Computed values

## CaYNiSe3 in #12
r²SCAN results
formation energy from the elements: -1.66 eV/atom

## Ag2SnTe2 in #15
r²SCAN+rVV10 results
formation energy from the elements: -0.06 eV/atom

## γ-copper molybdate
r²SCAN results
formation energy from the elements: -1.63 eV/atom

## MoRuSi in #62
r²SCAN results
formation energy from the elements: -0.40 eV/atom

## Na2TlAgBr6 in #146
r²SCAN+rVV10 results
formation energy from the elements: -1.03 eV/atom

## Sc2PdAg in P4/mmm
r²SCAN results
formation energy from the elements: -0.58 eV/atom

## LaPu2F11 in #72
r²SCAN+U results
formation energy from the elements: -4.02 eV/atom

## YPt3 in #194
r²SCAN results
formation energy from the elements: -1.03 eV/atom
expt.: YPt3 (Pm-3m): formation enthalpy = -347.6 kJ/mol, or -0.9007 eV/atom (direct synthesis calorimetry)

## CdPo in F-43m
r²SCAN+rVV10 results
formation energy from the elements: -0.30 eV/atom

## Tl2TmInBr6 in #146
r²SCAN+rVV10 results
formation energy from the elements: -1.35 eV/atom

## Sr2GaGe in #11
r²SCAN results
formation energy from the elements: -0.64 eV/atom

## Rb4KBr5 in Immm
r²SCAN+rVV10 results
formation energy from the elements: -1.98 eV/atom

## Ti2Ru3Ge in #65
r²SCAN results
formation energy from the elements: -0.73 eV/atom

## KB21H18 in #5
r²SCAN results
formation energy from the elements: -0.20 eV/atom

## Y8P3Te4S in #166
r²SCAN+rVV10 results
formation energy from the elements: -1.86 eV/atom

## CaPd4Zn2Ga in #166
r²SCAN results
formation energy from the elements: -0.60 eV/atom

## SrPd2Si2 in #129
r²SCAN results
formation energy from the elements: -0.73 eV/atom

## UHBr2 in #160
r²SCAN+rVV10 results
formation energy from the elements: -1.37 eV/atom

## SrAgO2 in P4/mmm
r²SCAN results
formation energy from the elements: -1.66 eV/atom

## InSnVCl6 in #149
r²SCAN+U+rVV10 results
formation energy from the elements: -1.21 eV/atom

## ZrPtIn in P-62m
r²SCAN results
formation energy from the elements: -0.92 eV/atom

## CaCu3Mn3RuO12 in #148
r²SCAN+U results
formation energy from the elements: -1.64 eV/atom

## SrZrBi in #129
r²SCAN+rVV10 results
formation energy from the elements: -0.69 eV/atom

## Ag2NiRhF8 in #10
r²SCAN+U results
formation energy from the elements: -1.70 eV/atom

## V2AuSn in #139
r²SCAN results
formation energy from the elements: -0.18 eV/atom

## Hf2CuAg3 in P4mm
r²SCAN results
formation energy from the elements: 0.00 eV/atom

## Ta2Rh5Pt in #55
r²SCAN results
formation energy from the elements: -0.69 eV/atom

## Ti2CoPd in P4/mmm
r²SCAN results
formation energy from the elements: -0.44 eV/atom

## BiTeSe4 in #10
r²SCAN+rVV10 results
formation energy from the elements: -0.09 eV/atom

## Ba2MgAg6In in #12
r²SCAN results
formation energy from the elements: -0.18 eV/atom

## Cu2MnO4 in I41/amd
r²SCAN+U results
formation energy from the elements: -1.01 eV/atom

## Ra2CrTaO6 in #225
r²SCAN+U results
formation energy from the elements: -3.05 eV/atom